r2SCAN meta-GGA gives tetragonal NpNa2GeO6 (space group P42/m) (remark: has imaginary modes; without LO-TO splitting) a highest Γ-point phonon frequency of 859 1/cm. r²SCAN+rVV10 predicts that orthorhombic Ag3Er2CsTe5 (space group Cmcm) (remark: without LO-TO splitting) has a highest Γ-point phonon frequency of 149 1/cm. r2SCAN meta-GGA gives Ag4(SO4)Te (space group P213) (remark: without LO-TO splitting) a highest Γ-point phonon frequency of 1127 1/cm. r²SCAN+U gives MgMnZrS4 (space group Imma) (remark: without LO-TO splitting) a highest Γ-point phonon frequency of 371 1/cm. r2SCAN meta-GGA predicts that tetragonal PtY2SrO5 (space group P4/mbm) (remark: has imaginary modes; without LO-TO splitting) has a highest Γ-point phonon frequency of 770 1/cm. r2SCAN meta-GGA gives hexagonal Ti4Sc2Ba6O17 (space group P63/mmc) (remark: has imaginary modes; without LO-TO splitting) a highest Γ-point phonon frequency of 896 1/cm. As measured, Ba2YNbO6 (Fm-3m) has a highest zone-centre phonon of 806 cm⁻¹ (powder, Raman). r2SCAN meta-GGA predicts that Ba2YNbO6 (space group Pn-3) (remark: has imaginary modes; without LO-TO splitting) has a highest Γ-point phonon frequency of 807 1/cm. Measurements on C (diamond, Fd-3m) find a highest zone-centre phonon of 1332 cm⁻¹ (single crystal, T2g, Raman). r²SCAN+rVV10 gives rhombohedral graphite (C) (remark: without LO-TO splitting) a highest Γ-point phonon frequency of 1592 1/cm. r²SCAN+rVV10 gives monoclinic Sr2GeSe4 (space group P21) (remark: without LO-TO splitting) a highest Γ-point phonon frequency of 296 1/cm. r2SCAN meta-GGA predicts that tetragonal Ta2SnSrO7 (space group I-4m2) (remark: has imaginary modes; without LO-TO splitting) has a highest Γ-point phonon frequency of 753 1/cm. r2SCAN meta-GGA predicts that monoclinic Al2Ca3N4 (space group C2/c) (remark: without LO-TO splitting) has a highest Γ-point phonon frequency of 760 1/cm. r²SCAN+rVV10 predicts that BaSr2SnS4 (space group Imma) (remark: has imaginary modes; without LO-TO splitting) has a highest Γ-point phonon frequency of 259 1/cm. r2SCAN meta-GGA predicts that double perovskite UCaSr2O6 (remark: without LO-TO splitting) has a highest Γ-point phonon frequency of 722 1/cm. r²SCAN+rVV10 gives orthorhombic PtK2Se2 (space group Immm) (remark: without LO-TO splitting) a highest Γ-point phonon frequency of 219 1/cm. r²SCAN+rVV10 predicts that K2CoSe2 (space group Ibam) (remark: without LO-TO splitting) has a highest Γ-point phonon frequency of 240 1/cm. r2SCAN meta-GGA gives rhombohedral InScF6 (space group R-3) (remark: without LO-TO splitting) a highest Γ-point phonon frequency of 618 1/cm. r²SCAN+U gives BaNi2(PO4)2 (space group R-3) (remark: without LO-TO splitting) a highest Γ-point phonon frequency of 1165 1/cm. r²SCAN+U gives Ca3Ni2O7 (space group Cmc21) (remark: without LO-TO splitting) a highest Γ-point phonon frequency of 571 1/cm. r2SCAN meta-GGA predicts that triclinic Re2La3O9 (space group P-1) (remark: without LO-TO splitting) has a highest Γ-point phonon frequency of 767 1/cm. r2SCAN meta-GGA gives monoclinic Al2Zn2S5 (space group P21) (remark: without LO-TO splitting) a highest Γ-point phonon frequency of 478 1/cm. r2SCAN meta-GGA predicts that orthorhombic InAsO4 (space group Pnma) (remark: without LO-TO splitting) has a highest Γ-point phonon frequency of 911 1/cm. r2SCAN meta-GGA gives triclinic Sn4Sr4O11 (space group P1) (remark: without LO-TO splitting) a highest Γ-point phonon frequency of 736 1/cm. r²SCAN+U predicts that triclinic NiBaP2O7 (space group P-1) (remark: without LO-TO splitting) has a highest Γ-point phonon frequency of 1216 1/cm. r²SCAN+U gives triclinic IrNiSr2O6 (space group P1) (remark: without LO-TO splitting) a highest Γ-point phonon frequency of 758 1/cm.